We ran optB88-vdW on a neutral Ru-on-Al antisite in RuAl$_2$ [I4/mmm] (27-atom cell, Al-rich) and found that its defect formation energy is 3.75 eV.
When a two-dimensional (2D) nanosheet of In$_3$GaSe$_4$ is calculated with DFT-PBE, the hole eff. mass (directional harmonic avg.) is 4.393 m₀.
When a Cl-for-S substitution (next to 4 Cd) in Cd$_3$ZnS$_2$Se$_2$ [R3m] (25% Cl) is calculated with PBEsol+D3 (remark: doubtful), the net spin magnetisation per cell is 0.183 μB and the largest on-site spin moment is 0.088 μB.
We ran DFT-PBE on W substituting for Nb in HfTaNbC3 [I4mm] (1 in 5) and found that its substitution energy E$_{sub}$ is 1.58 eV.
When a two-dimensional (2D) nanosheet of rhombohedral CrCl$_3$ [R-3] (2 layers) is calculated with DFT (LDA), the largest on-site spin moment is 3.124 μB.
We ran DFT-PBEsol on Si$_6$BiGe$_5$ [P1] (far pair) and found that its length of lattice vector a is 5.275 Å, its b-axis lattice constant is 7.729 Å, its c lattice constant is 14.91 Å and its minimum Bi–Bi separation is 7.204 Å.
We ran DFT-PBEsol on K$_4$ZnAs$_2$ [R-3m] and found that its atomic volume is 35.2 Å³/atom. As measured, it has a volume of 36.67 Å³/atom (293 K, diffraction).
We ran PW91 on ilmenite-type AgBiO$_3$ and found that its E$_f$ is -0.54 eV/atom.